Simulation summary

Crystal	Symmetry	Case	Functional	Remark	Result	experimental value
C15 ZrMo2	-	-	DFT-PBEsol	-	volume 17.8 Å³ per atom	volume = 18.15 Å³/atom (diffraction)
AgTmS2	R-3m	on the lattice of KTmS2	DFT-r2SCAN	-	net spin moment 0.50 μB/atom	-
Ti7Cr6	R-3m	-	rVV10	doubtful: it includes the strain energy of another functional's geometry	enthalpy of formation 0.01 eV/atom	-
Hf2Ti2In	Pmmm	+1% biaxial strain in the (001) plane	DFT-r2SCAN	-	maximum first-shell bond length around hafnium 3.239 Å; lattice strain Δd/d_0 of the (001) planes -0.964 %	-